Computed values

compound & symmetry & case & method & remark & result & lab value \\
\hline
Al1 B3 N4 & No. 25 & under 1.5 GPa pressure & HSE06 & - & computed minimum direct band gap 4.143 eV & - \\
C1 N2 Zr3 & No. 12 & C2/m ordering, 44% unlike pairs & TPSS & - & mean density of states in a window of roughly ±0.4 eV centred on E$_F$ 0.282 states/eV per atom & - \\
HfSnO4 & P2/c & - & PBE & - & electron band mass 0.47 m_0 & - \\
Bi1 Ge1 Sb1 Te4 & No. 166 & under 4 GPa pressure & r2SCAN+rVV10 & - & ΔV/V -8.374 % & - \\
GeSc2Te4 & R3m & - & rev-vdW-DF2 & - & heat of formation -0.87 eV per atom & - \\
Sn2Ge5Si5 & P3m1 & - & MACE-MPA-0 (machine-learned potential) & - & G$_{Hill}$ 32.26 GPa; Young's modulus (Voigt–Reuss–Hill average) 83.83 GPa; elastic constant C$_{11}$ 114.2 GPa; elastic constant C$_{12}$ 47.27 GPa; elastic constant C$_{13}$ 42.92 GPa; elastic constant C$_{33}$ 133.1 GPa & - \\
YScInN$_3$ (yttrium scandium indium nitride) & No. 156 & - & PBEsol & - & elastic constant C$_{33}$ 343.5 GPa; elastic constant C$_{44}$ 89.28 GPa; Poisson's ratio (Voigt–Reuss–Hill average) 0.260; isotropic aggregate V$_P$ 7.174 km/s; speed of sound (shear waves, polycrystal) 4.086 km/s; Debye temperature from elastic wave velocities 580.1 K & - \\
Cs1 I1 K1 N1 O8 & No. 119 & [110] axis strained uniaxially by -1.2% & PBE & - & computed E$_{gap}$ 0.00 eV & - \\
LaLuO$_3$ (lanthanum lutetium oxide) & No. 12 & [100] axis strained uniaxially by -1% & r2SCAN & - & unit-cell edge length a 13.29 Å; cell parameter along the b axis 3.852 Å; c-axis length 6.430 Å; mass per unit volume 8.180 g/cc; ⟨d$_{NN}$⟩ 2.258 Å; shortest bond length from La to its first coordination sphere 2.358 Å & - \\
Ba$_2$NaRuO$_6$ (barium sodium ruthenium oxide) & No. 225 & - & PBE & doubtful & heat of formation -1.87 eV per atom & - \\
omega-phase Nb & - & - & PBE & - & mean density of states in a window of roughly ±0.2 eV centred on E$_F$ 0.994 states/eV per atom; mean Fermi speed 4.500 10⁵ m/s & - \\
intermetallic YFe$_6$Ga$_6$ & No. 71 & - & PBE & - & total magnetic moment per atom 0.84 μ_B/atom & YFe6Ga6 (alloy, I4/mmm): saturation moment per atom = 0.6615 μB (magnetization) \\
MoS$_2$ (molybdenum sulfide) & - & two-dimensional crystal & HSE06 & - & ionisation energy 6.36 eV & - \\
Ge1 S4 Sb2 & - & two-dimensional crystal, keeping the GeSb$_2$Se$_4$ lattice & rev-vdW-DF2 & doubtful & work function φ 6.38 eV & - \\
ZrAl3-type Pd$_3$Tl & No. 139 & biaxial ε$_∥$ = +1%, (110) plane & MS2 & doubtful & mean density of states in a window of roughly ±0.2 eV centred on E$_F$ 0.382 states/eV per atom & - \\
BiSBr & - & sheet & HSE06 & - & ionisation energy 7.30 eV & - \\